Calculated properties

We ran DFT (r2SCAN) on indium monochloride (space group Cmcm) (remark: doubtful) and found that its b is 12.34 angstrom. When zirconium orthogermanate (space group Pmn2$_{1}$) is calculated with DFT (PBEsol) (remark: doubtful), the b is 6.185 angstrom and the c lattice constant is 9.101 angstrom. Experimentally, BaTeO3 (P21/m) has a = 4.633, b = 5.943, c = 7.104 Å (X-ray diffraction, on the paper's own axes). When barium tellurite (space group P2$_{1}$/m) is calculated with DFT (PBEsol), the b is 5.948 angstrom, the c lattice constant is 7.029 angstrom, the mass per unit volume is 5.734 g cm⁻³, the mean NN distance is 2.053 angstrom, the interaxial angle β in the conventional cell is 106.0 deg and the avg. distance from Ba to its 7 NNs is 2.783 angstrom. When Sc2GeSiO7 (space group Cm) is calculated with DFT (PBEsol), the b is 8.612 angstrom, the c lattice constant is 4.823 angstrom, the mass per unit volume is 3.824 g cm⁻³, the mean NN distance is 1.753 angstrom, the interaxial angle β in the conventional cell is 102.4 deg and the avg. distance from Sc to its 6 NNs is 2.120 angstrom. We ran DFT (PBE) on Bi substituting for Cd (site 2 of 2) in CdTe (space group C2) (under -1.5% of biaxial strain in the (10-10) plane, 1 in 12) and found that its b is 4.535 angstrom, its c lattice constant is 10.28 angstrom and its mean dopant-site bond length (CN = 4) is 3.136 angstrom. We ran DFT (PBE) on Cu2O (space group Cmme) (under +2.4% of biaxial strain in the (110) plane) and found that its b is 6.239 angstrom and its c lattice constant is 4.412 angstrom. We ran PBE+D3(BJ) on SbI$_{3}$Cl$_{5}$F$_{3}$ (space group P1) (remark: doubtful) and found that its b is 6.935 angstrom. In experiments on H4CoO2Cl2 (C2/m), a = 7.315, b = 8.544, c = 3.581 Å (electron diffraction, on the paper's own axes). We ran DFT (r2SCAN) on H4CoO2Cl2 (space group C2/m) and found that its b is 8.370 angstrom. We ran DFT (PBE) on Pt$_{4}$Ni$_{2}$Si$_{3}$ (space group Amm2) (remark: doubtful) and found that its b is 10.71 angstrom. We ran r²SCAN+D3(BJ) on Bi replacing Zr in ordered Hf$_{0.5}$Zr$_{0.5}$S$_{2}$ (space group C2/m) (with 16.7% bismuth) and found that its b is 3.682 angstrom, its c lattice constant is 6.382 angstrom, its mean dopant-site bond length (CN = 6) is 2.745 angstrom and its volume change per atom is 0.520 %. We ran DFT (PBEsol) on Sn replacing Ge (4-fold site) in BaHfGe$_{2}$Cl (space group Cc) (with 25% tin) and found that its b is 5.437 angstrom, its c lattice constant is 6.185 angstrom, its mean dopant-site bond length (CN = 4) is 2.839 angstrom and its volume change per atom is 3.491 %. When an isolated sheet of Hf$_{2}$SnS$_{3}$Se$_{3}$ is calculated with DFT (PBEsol) (remark: doubtful), the b is 19.18 angstrom. We ran PBE+D3(BJ) on ordered Hf$_{0.5}$Zr$_{0.5}$Cl$_{4}$ (space group P2) (remark: doubtful) and found that its b is 7.431 angstrom. We ran DFT (PBE) on YbScSi$_{2}$ (space group Amm2) (+0.75% biaxial strain in the (100) plane, indexed on the ordered cell) and found that its b is 4.245 angstrom and its c lattice constant is 10.46 angstrom. When Cd replacing Li (4-fold site) in LiH$_{2}$N (space group C2) (on 1 of 8 sublattice sites) is calculated with DFT (PBEsol) (remark: doubtful), the b is 10.19 angstrom. We ran DFT (PBE) on Sb replacing Te in a sheet of InTeI (with 25% antimony) (remark: doubtful) and found that its b is 8.575 angstrom. We ran DFT (r2SCAN) on P substituting for Si (site 4 of 6) in Ge2Si3 (space group Cm) (1 in 18) and found that its b is 3.914 angstrom, its c lattice constant is 9.519 angstrom, its mean dopant-site bond length (CN = 4) is 2.368 angstrom and its volume change per atom is -0.608 %. Measurements on KNbO3 (Pm) find a = 4.05, b = 3.992, c = 4.021 Å (nanostructure, on the paper's own axes). We ran DFT (LDA) on potassium metaniobate (space group Pm) ((001) biaxial strain, ε$_{∥}$ = +2.25%) and found that its b is 4.036 angstrom and its c lattice constant is 4.036 angstrom. In experiments on SnF2 (P212121), a = 4.989, b = 5.139, c = 8.478 Å (powder, diffraction, on the paper's own axes). We ran DFT (LDA) on tin difluoride (space group P2$_{1}$2$_{1}$2$_{1}$) and found that its b is 5.172 angstrom and its c lattice constant is 7.970 angstrom. When ordered Si$_{0.75}$Ge$_{0.25}$O$_{2}$ (space group P1) is calculated with DFT (PBEsol) (remark: doubtful), the b is 7.088 angstrom, the c lattice constant is 7.220 angstrom and the avg. distance from Ge to its 4 NNs is 1.747 angstrom. When C substituting for N in NaNO2 (space group Imm2) (25% C) is calculated with DFT (r2SCAN), the b is 5.384 angstrom, the c lattice constant is 5.543 angstrom, the mean dopant-site bond length (CN = 2) is 1.244 angstrom and the volume change per atom is 1.081 %. When SnMoO$_{5}$ (space group Pmc2$_{1}$) is calculated with DFT (r2SCAN) (remark: doubtful), the b is 12.02 angstrom. We ran DFT (PBEsol) on AuCuO (space group Cmme) (remark: doubtful) and found that its b is 7.013 angstrom. We ran DFT (PBEsol) on PdSeS (space group P2$_{1}$/c) and found that its b is 5.639 angstrom, its c lattice constant is 5.743 angstrom, its mass per unit volume is 6.192 g cm⁻³, its mean NN distance is 2.289 angstrom, its interaxial angle β in the conventional cell is 91.54 deg and its avg. distance from Pd to its 4 NNs is 2.404 angstrom.